First-principles data

## Ga5AlSb6 [Pmm2], Sn incorporated on the Ga sublattice (site 2 of 3), 1 of 10 replaced
mBEEF results
remark: doubtful: it includes the strain energy of another functional's geometry
substitution energy: 0.9 eV

## α-FeMoO4, Co incorporated on the Fe sublattice (site 1 of 2), 1 of 4 replaced
r2SCAN meta-GGA results
substitution energy: 0.5 eV

## Rh3Cu3Ag [Cmcm]
MACE-MPA-0 (machine-learned potential) results
VRH shear modulus G: 58.28 GPa
E_VRH: 154.5 GPa
Γ-point frequency of the computational cell's topmost phonon branch: 213.6 cm^-1
mixing energy relative to Rh3Cu4 and Rh3Ag4 in the I4/mmm structure: 26.40 meV/atom
Poisson's ratio (Voigt–Reuss–Hill average): 0.326
polycrystalline P-wave velocity: 4.659 km s⁻¹

## RbScGeBr6 (11-20) surface [P312], 7.0-Å-thick slab
r2SCAN meta-GGA results
remark: doubtful: it includes the strain energy of another functional's geometry
surface energy γ: 0.1 J/m^2

## Cd4ZnSe5 [R3m]
HSE06 hybrid DFT results
calculated smallest direct gap: 1.521 eV

## Ga2Sn2Bi (100) surface [P4/mbm], 8.5-Å-thick slab
r2SCAN+SOC results
remark: doubtful: it includes the strain energy of another functional's geometry
surface energy γ: 0.3 J/m^2

## Mg2Au4AgAl [R-3m], (11-20) surface, 11.4 Å film
HSE06 hybrid DFT results
workfunction: 4.4 eV

## MgLaPtGe2 [I-4m2], neutral antisite La on the Mg sublattice, 25-atom simulation cell, with respect to the elemental phases
HSE06 hybrid DFT results
remark: doubtful: it includes the strain energy of another functional's geometry
formation energy: 1.2 eV

## MgTa2Pd9 [P4/mmm], neutral N interstitial, 24-atom simulation cell
MS-PBEl results
DOS within ~0.4 eV of E_F: 0.307 states/eV per atom

## Zr2Ti2Nb2Ni9 [P1]
DFT (PBEsol) results
mean atomic volume: 13 Å³/atom

## Ba2Zn3In4Sn [P-4m2], neutral antisite Zn on the In sublattice (site 2 of 3), 30-atom simulation cell, with respect to the elemental phases
HSE06 hybrid DFT results
remark: doubtful: it includes the strain energy of another functional's geometry
formation energy: 0.5 eV

## CdZn3Se4 [Cm], Cu substituting for Cd, 1 in 4
r2SCAN meta-GGA results
unit cell dimension a: 15.09 Å
cell length b: 4.033 Å
c-axis lattice parameter: 7.018 Å
mean dopant–neighbour distance over the 4 closest atoms: 2.415 Å
relative change in volume per atom: -2.200 %

## CdZn2SeTe2 [Cm], P incorporated on the Te sublattice (next to 2 Cd and 2 Zn), 1 of 12 replaced
HSE06 hybrid DFT results
remark: doubtful: it includes the strain energy of another functional's geometry
substitution energy: 1.8 eV

## FeCl3 [P1]
vdW-DF-C09 results
maximum site-projected spin moment: 3.606 Bohr magnetons
measured: FeCl3 (R-3): ordered moment = 4.3 μB (for Fe, 4.2 K, neutron diffraction)

## Zr3Pd12In [P4/mmm], neutral Zr vacancy (site 1 of 2), 32-atom simulation cell
r2SCAN+SOC results
DOS within ~0.4 eV of E_F: 0.537 states/eV per atom

## HfSe3 [P21/m]
HSE06 hybrid DFT results
calculated largest gap near E_F: 0.948 eV
calculated HOMO-LUMO energy gap ΔE_HL: 0.948 eV
measured: band gap = 1.02 eV